{"compound": "Ni2HTeO6", "space_group": "P1", "method": "HSE06", "calculated band gap Eg [eV]": 2.28}
{"compound": "ordered CuIn0.5Ga0.5Se2", "space_group": "I-42m", "method": "HSE06", "calculated band gap Eg [eV]": 0.83}
{"compound": "MgZn7O8", "space_group": "P3m1", "method": "HSE06", "calculated band gap Eg [eV]": 2.80}
{"compound": "HfSnS3", "space_group": "Pnma", "method": "HSE06", "calculated band gap Eg [eV]": 1.67}
{"compound": "Li2Co3NbO8", "space_group": "P4_332", "method": "HSE06", "calculated band gap Eg [eV]": 3.93}
{"compound": "L12 Ni3In", "method": "PBEsol", "calculated band gap Eg [eV]": 0.00, "lab value": "Ni3In (P63/mmc): band gap 0 eV (a metal, no gap)"}
{"compound": "GeAs4Te8", "space_group": "F-43m", "system": "start: HSE06", "method": "GW (G0W0@HSE06)", "calculated band gap Eg [eV]": 0.30}
{"compound": "RbKMn2Ga4(PO4)6·4H2O", "space_group": "C2", "method": "r2SCAN+U", "calculated band gap Eg [eV]": 3.73}
{"compound": "Ba7HoCu16O16", "space_group": "I-42m", "method": "PBEsol", "remark": "4f levels left out", "calculated band gap Eg [eV]": 0.00}
{"compound": "tetragonal hafnia", "method": "DD-r2SCANH with spin-orbit coupling", "calculated band gap Eg [eV]": 7.15, "lab value": "HfO2 (P21/c): band gap 5.9 eV"}
{"compound": "CuMg2GaS4", "space_group": "I-42m", "method": "HSE06", "calculated band gap Eg [eV]": 3.00}
{"compound": "Lu8Y7VO24", "space_group": "P-3m1", "method": "r2SCAN0", "calculated band gap Eg [eV]": 4.69}
{"compound": "Zn12W11TeO48", "space_group": "C2", "method": "r2SCANh", "calculated band gap Eg [eV]": 4.18}
{"compound": "CsBeP", "space_group": "P4/nmm", "method": "HSE06", "calculated band gap Eg [eV]": 0.00}
{"compound": "La2AgZn5", "space_group": "Cmcm", "method": "r2SCAN", "calculated band gap Eg [eV]": 0.00}
{"compound": "Ca3SnSe4", "space_group": "P4/mmm", "method": "G0W0 with spin-orbit coupling", "calculated band gap Eg [eV]": 0.86}
{"compound": "Y3GaO", "space_group": "Cmcm", "method": "r2SCAN+rVV10", "calculated band gap Eg [eV]": 0.00}
{"compound": "GaSiO3", "space_group": "C2/c", "method": "r2SCAN+rVV10", "calculated band gap Eg [eV]": 3.50}
{"compound": "ZrBe8Sn7As12P4", "space_group": "P1", "method": "r2SCANh", "calculated band gap Eg [eV]": 1.38}
{"compound": "Pd4Au5", "space_group": "I4/mmm", "method": "r2SCAN", "calculated band gap Eg [eV]": 0.00}
{"compound": "corundum-type Mg4Ta2O9", "method": "DD-r2SCANH with spin-orbit coupling", "calculated band gap Eg [eV]": 7.29}
{"compound": "HgCdPCl", "space_group": "Pmma", "method": "r2SCAN+rVV10", "calculated band gap Eg [eV]": 2.05}
{"compound": "CaZrN2", "space_group": "R-3m", "method": "r2SCAN", "calculated band gap Eg [eV]": 0.83}
{"compound": "CaAl2Si2-type BaMg2As2", "method": "HSE06", "calculated band gap Eg [eV]": 1.66}
{"compound": "MoAl31Bi16P16", "space_group": "C2", "method": "r2SCAN+rVV10", "calculated band gap Eg [eV]": 0.55}
{"compound": "L12 GdAl3", "method": "r2SCAN", "calculated band gap Eg [eV]": 0.00}
{"compound": "Sb3AsTe6", "space_group": "P21/m", "method": "HSE06", "calculated band gap Eg [eV]": 0.36}
{"compound": "Na4P2S6 (sodium hexathiohypodiphosphate)", "space_group": "C2/m", "method": "HSE06", "calculated band gap Eg [eV]": 3.87}
{"compound": "Sc5N4", "space_group": "C2/m", "method": "r2SCAN", "calculated band gap Eg [eV]": 0.00}
{"compound": "Zn15Sn16CSb32", "space_group": "P-4", "method": "HSEsol", "calculated band gap Eg [eV]": 0.00}
{"compound": "CrO(PO4)", "space_group": "P4/n", "method": "r2SCAN+rVV10", "calculated band gap Eg [eV]": 1.61}
{"compound": "La5V3O7S6", "space_group": "Pmmn", "method": "HSE06", "calculated band gap Eg [eV]": 0.00}